Calculated properties

Calculations on trigonal Cr3O in P-31c (uniaxial [0001] strain of +2.4%) with GGA-PBEsol yield a cell parameter a of 4.495 Å, a lattice parameter c of 9.118 Å, a density ρ of 7.159 g/cm^3, an average nearest-neighbor distance ⟨dNN⟩ of 1.988 Å, a shortest O–X distance (X in the first shell) of 1.986 Å and a first-shell O bond distance (max.) of 2.002 Å. Calculations on orthorhombic In3Ga2P3As2 in Imm2 (under biaxial strain of +1.5% in the (010) plane, other dimensions fixed) with LDA yield an average nearest-neighbor distance ⟨dNN⟩ of 2.474 Å, a shortest As–X distance (X in the first shell) of 2.458 Å and a first-shell As bond distance (max.) of 2.606 Å. With r²SCAN, we obtain for monoclinic PtPd2NiSi4 in Pm an atomic volume of 14.2 A^3/atom. Calculations on γ-CuI with SevenNet-0+D3(BJ) (machine-learned potential) yield an atomic volume of 26.4 A^3/atom. Experimentally, it has a volume of 29.08 Å³/atom (diffraction). Calculations on tetragonal SeO2 in P4_2/mnm with TPSS yield a computed electronic band gap of 0.00 eV. With GFN1-xTB (tight binding), we obtain for 21R-SiC in R3m (+0.8% biaxial strain in the (0001) plane) a computed smallest valence-to-conduction band gap at the same k-point of 2.967 eV. Measurements on unstrained SiC (cubic, F-43m) find a smallest direct gap of 6.0 eV (300 K). With GGA-PBE, we obtain for TiSi4C5 in R3m (+2.4% biaxial strain in the (11-20) plane, other dimensions held) an E_strained − E_unstrained of 19.07 meV per atom and an average in-plane stress (tensile positive) of 11.11 GPa. Calculations on hexagonal HfZr in P-6m2 (-4.5% isotropic strain within the (0001) plane) with r²SCAN yield a frequency of the lowest Γ-point optical mode (negative values denote imaginary frequencies) of 80.46 1/cm. With GGA-PBEsol, we obtain for orthorhombic TaW2 in Fmmm (uniaxial [001] strain of -1.2%) an atomic volume of 16.2 A^3/atom. Calculations on orthorhombic AlB3N4 in Imm2 with r²SCAN+rVV10 (remark: doubtful: it includes the strain energy of another functional's geometry) yield an enthalpy of formation of -0.97 eV atom⁻¹. With r²SCAN, we obtain for tetragonal PbZrO2Se in P4/mmm (under 10 GPa) (remark: doubtful: the cell may not be fully relaxed) a mh* (harmonic average over directions) of 0.171 m_0. Calculations on cubic HgFeAl4Se8 in F-43m with GGA-PBEsol yield an atomic volume of 21.8 A^3/atom. With MACE-MPA-0 (machine-learned potential), we obtain for tetragonal PdSe in P4_2/m (uniaxial [100] strain of -2%) an atomic volume of 20.8 A^3/atom. Experimentally, unstrained PdSe (P42/mbc) has a volume of 19.50 Å³/atom (153 K, diffraction). Calculations on monoclinic Li3Ag5O4 in C2/m with r²SCAN yield a bulk modulus B0 of 53 GPa. With PET-OMat-S (machine-learned potential), we obtain for L11 CuNi in R-3m an enthalpy of formation of 0.01 eV atom⁻¹. With PBEsol+D3(BJ), we obtain for tetragonal SnZnO2 in P4mm a computed smallest valence-to-conduction band gap at the same k-point of 1.766 eV.